First-principles data

Compound & Space group & Case & experimental value & Method & Volume [Å³ per atom] \\
\hline
Sc₂TaFe & Imm2, No. 44 & - & - & DFT (PBEsol) & 17.6 \\
Mn & P63/mmc & at 10 GPa, started as P63/mmc & Mn (I-43m) at ambient pressure: volume = 12.21 Å³/atom (298 K, diffraction) & MS1 & 10.0 \\
AgPtCuAl5 & P4mm & +1.5% uniaxial strain along [001] & - & DFT (PBEsol) & 15.1 \\
Cd₂LaInSi & I4mm, No. 107 & - & - & DFT (PBEsol) & 23.0 \\
CSe₂ & R3̄c, No. 167 & - & - & MACE-MPA-0+D3(BJ) (machine-learned potential) & 28.6 \\
tetragonal W₅Si₃ & - & under 3 GPa pressure & - & PET-OMat-S (machine-learned potential) & 14.4 \\
TaAgCu & P4/nmm, No. 129 & -0.5% axial strain in the [100] direction & - & DFT (PBEsol) & 15.3 \\
Fr2NiH4 & I4/mmm & - & - & r2SCAN+rVV10 & 23.4 \\
AuAsSe & P2₁/m, No. 11 & under 1.5 GPa pressure & - & DFT (LDA) & 19.6 \\
monoclinic FeNbO₄ & P2/c, No. 13 & (001)-plane biaxial strain: -2% & unstrained FeNbO4 (P2/c): volume = 10.82 Å³/atom (diffraction) & DFT (r2SCAN) & 10.6 \\
MgAl2O4 & Cmcm & +2.4% biaxial strain in the (001) plane & unstrained MgAl2O4 (Fd-3m): volume = 9.45 Å³/atom (diffraction) & DFT (r2SCAN) & 8.8 \\
C10H14MgN4O8 & P-1 & +1.5% biaxial strain in the (001) plane & unstrained C10H14MgN4O8 (P-1): volume = 9.69 Å³/atom (293 K, diffraction) & rVV10 & 9.5 \\
Cs3RbK2As2 & P3m1 & - & - & PET-MAD-S 1.6 (machine-learned potential) & 43.5 \\
LuNb₂Al₄ & I4/mmm, No. 139 & (001)-plane biaxial strain: +1% & - & hybrid DFT (HSE06) & 18.4 \\
Y₆Ir₃CoNi₂Zn₃ & Imm2, No. 44 & -1.5% axial strain in the [001] direction & - & DFT (PBEsol) & 18.5 \\
TiTaNiSi3 & Amm2 & - & - & DFT (r2SCAN) & 14.0 \\
BaSrNi2Zn2Ge4 & C222 & - & - & DFT (PBEsol) & 18.8 \\
La₃Cu₂Sn₄ & C2/m, No. 12 & (100)-plane biaxial strain: +2% & - & hybrid DFT (HSE06) & 27.2 \\
CaSrPBr & R3m, No. 160 & - & - & DFT (r2SCAN) & 29.6 \\
AuSnBi & P3m1, No. 156 & - & - & DFT (PBEsol) & 25.9 \\
AgAuCdSiS₄ & I4̄, No. 82 & - & - & DFT (PBEsol) & 21.4 \\
NiAl₃ & Pmmm, No. 47 & (001)-plane biaxial strain: +0.8% & - & PET-OMAD-S (machine-learned potential) & 13.9 \\
C2Br6Zn & P21/c & at 2 GPa & - & HSE06+D3 & 26.3 \\
KLiZnS2 & I-4m2 & - & - & DFT (PBEsol) & 20.0 \\